Calculated properties

formula, symmetry, theory, volume per atom [Å3/atom], measured
BaCu2O2, I41/amd, DFT-HSE06, 16.6, volume 16.48 Å³/atom (diffraction)
DyPt₂In, P6₃/mmc, DFT-PBEsol, 19.6, -